First-principles data

When GeS (orthorhombic layered, Pnma) is measured, the ionisation energy is 5.74 eV (XPS). PBE0@PBE predicts that a 2D sheet of germanium monosulfide (No. 160) (N = 2 layers) (remark: doubtful) has an ionization potential of 7.09 eV.
Experiment gives ZnO (P63mc) an ionisation energy of 7.7 eV (hole-blocking layer, quoted as HOMO level). HSE06@PBE predicts that a (110) slab of zinc oxide (No. 216) (film thickness 6.4 Å) has an ionization potential of 7.51 eV.
rev-vdW-DF2 gives a 2D sheet of hexagonal GST124 (1-layer-thick film) an ionization potential of 5.09 eV.
r2SCAN+D3(BJ) gives a (100) slab of Ga2InPAs2 (No. 119) (film thickness 8.1 Å) an ionization potential of 5.15 eV.